Q: What does PBEsol give for WCo4Rh4 in Cm (+1% biaxial strain in the (100) plane)?
A: The D(E) averaged from about 0.2 eV below to about 0.2 eV above EF is 1.338 states/eV per atom, the spin polarisation in the vicinity of the Fermi level is -31.84 %, the largest on-site spin moment is 1.423 Bohr magnetons and the mean in-plane stress σ∥ (positive = tensile) is 4.845 GPa.

Task: estimate the r²SCAN+rVV10 result for hexagonal Ti5Nb in P6/mmm, #191.
Answer: D(E) averaged from about 0.2 eV below to about 0.2 eV above EF 1.056 states/eV per atom

Q: What does OFR2 give for orthorhombic Mn2Co3PtNi2 in Pmm2, #25?
A: The D(E) averaged from about 0.2 eV below to about 0.2 eV above EF is 0.979 states/eV per atom, the spin polarisation in the vicinity of the Fermi level is -32.04 % and the largest on-site spin moment is 3.463 Bohr magnetons.

Q: What does r2SCAN give for cubic HfNbF6 in Fm-3m, #225 (under biaxial strain of -1% in the (111) plane)?
A: The D(E) averaged from about 0.2 eV below to about 0.2 eV above EF is 1.347 states/eV per atom, the E(ε) − E(0) is -0.199 meV per atom and the mean in-plane stress σ∥ (positive = tensile) is 0.165 GPa.

When NpP (Fm-3m) is measured, the ordered moment is 2.2 μB (for Np).
Q: What does PBEsol+SOC give for cubic neptunium monophosphide (NpP) in Fm-3m, #225?
A: The D(E) averaged from about 0.2 eV below to about 0.2 eV above EF is 2.656 states/eV per atom, the largest on-site spin moment is 2.848 Bohr magnetons and the highest atom-resolved orbital moment mL in absolute value is 3.378 Bohr magnetons.

Q: What does TM give for Ag3Ru4 in R-3m (+1% biaxial strain in the (0001) plane)?
A: The D(E) averaged from about 0.2 eV below to about 0.2 eV above EF is 0.992 states/eV per atom.

Q: What does TASK give for orthorhombic V2FeGa in Ama2, #40?
A: The D(E) averaged from about 0.2 eV below to about 0.2 eV above EF is 0.576 states/eV per atom.

Q: What does PBEsol give for MnOs6Ga in P-6m2 (on the lattice of MnNi6Ga)?
A: The D(E) averaged from about 0.2 eV below to about 0.2 eV above EF is 0.765 states/eV per atom.

Q: What does LAK give for rhombohedral ordered Li0.5Na0.5IrO3 in R3, #146?
A: The D(E) averaged from about 0.2 eV below to about 0.2 eV above EF is 0.568 states/eV per atom.

Task: estimate the HSE06 result for tetragonal UAg2Ge2 in I4/mmm, #139.
Answer: D(E) averaged from about 0.2 eV below to about 0.2 eV above EF 0.268 states/eV per atom, spin polarisation in the vicinity of the Fermi level 29.99 % and largest on-site spin moment 2.597 Bohr magnetons

Q: What does SCAN give for CaAgSb in P-6m2?
A: The D(E) averaged from about 0.2 eV below to about 0.2 eV above EF is 0.155 states/eV per atom.

Task: estimate the HSE06 result for trigonal ordered CaAuAs0.5Sb0.5 in P3m1, #156 (under biaxial strain of +3% in the (0001) plane).
Answer: D(E) averaged from about 0.2 eV below to about 0.2 eV above EF 0.035 states/eV per atom

Task: estimate the TM result for PtNO2F6 in Cmmm (at 6 GPa).
Answer: D(E) averaged from about 0.2 eV below to about 0.2 eV above EF 0.553 states/eV per atom, spin polarisation in the vicinity of the Fermi level -76.52 % and largest on-site spin moment 0.453 Bohr magnetons

Task: estimate the HSE06 result for Ca2In6SiGe in Amm2.
Answer: D(E) averaged from about 0.2 eV below to about 0.2 eV above EF 0.271 states/eV per atom

Q: What does WC give for monoclinic Ag5Au2 in C2/m, #12?
A: The D(E) averaged from about 0.2 eV below to about 0.2 eV above EF is 0.270 states/eV per atom.

Task: estimate the PBEsol+U result for rutile vanadium dioxide in P4_2/mnm, #136 (remark: doubtful: the run may have ended in a false, metastable or unconverged electronic or spin state).
Answer: D(E) averaged from about 0.2 eV below to about 0.2 eV above EF 0.174 states/eV per atom, spin polarisation in the vicinity of the Fermi level 100 % and largest on-site spin moment 1.008 Bohr magnetons

Q: What does r²SCAN+rVV10 give for rhombohedral Ti4IrNi3 in R-3m, #166 ((0001) biaxial strain, ε∥ = +1.6%, ε⊥ = 0)?
A: The D(E) averaged from about 0.2 eV below to about 0.2 eV above EF is 1.195 states/eV per atom, the E(ε) − E(0) is 9.133 meV per atom and the mean in-plane stress σ∥ (positive = tensile) is 6.384 GPa.

Q: What does PBEsol give for tetragonal FeIr2Ga3 in P4/mmm, #123 (lattice fixed to that of FeCo2Ga3)?
A: The D(E) averaged from about 0.2 eV below to about 0.2 eV above EF is 0.282 states/eV per atom, the shear modulus (VRH average) is 166.1 GPa, the VRH Young's modulus is 438.4 GPa, the elastic stiffness coefficient c11 is 598.3 GPa, the elastic stiffness coefficient c12 is 304.4 GPa and the elastic stiffness coefficient c13 is 311.8 GPa.

Q: What does HSE06 give for trigonal Pt2NiAuAl6 in P3m1, #156?
A: The D(E) averaged from about 0.2 eV below to about 0.2 eV above EF is 0.162 states/eV per atom.

Task: estimate the r2SCAN result for Cu2CoSn in F-43m (on the lattice of Au2CoSn).
Answer: D(E) averaged from about 0.2 eV below to about 0.2 eV above EF 0.321 states/eV per atom, average band velocity magnitude at EF 8.294 10⁵ m/s, spin polarisation in the vicinity of the Fermi level -22.24 % and largest on-site spin moment 1.985 Bohr magnetons

Task: estimate the PBEsol result for cubic RbBi2 in Fd-3m, #227 (remark: doubtful: the k-mesh, or the interpolation on it, may be too coarse).
Answer: D(E) averaged from about 0.2 eV below to about 0.2 eV above EF 0.308 states/eV per atom

Task: estimate the HSE06 result for CrAl in P4/nmm.
Answer: D(E) averaged from about 0.2 eV below to about 0.2 eV above EF 0.288 states/eV per atom, average band velocity magnitude at EF 5.614 10⁵ m/s, shear modulus (VRH average) 126.6 GPa, VRH Young's modulus 305.1 GPa, elastic stiffness coefficient c11 348.2 GPa and elastic stiffness coefficient c12 88.87 GPa

Task: estimate the mBEEF result for antiperovskite Sc3InN in Pm-3m (+1.5% uniaxial strain along [001], other dimensions held).
Answer: D(E) averaged from about 0.2 eV below to about 0.2 eV above EF 0.507 states/eV per atom, E(ε) − E(0) 2.194 meV per atom and uniaxial normal stress (compression negative) 3.251 GPa

Q: What does LDA give for Pd4Cu3Ge in I4/mmm?
A: The D(E) averaged from about 0.2 eV below to about 0.2 eV above EF is 0.326 states/eV per atom.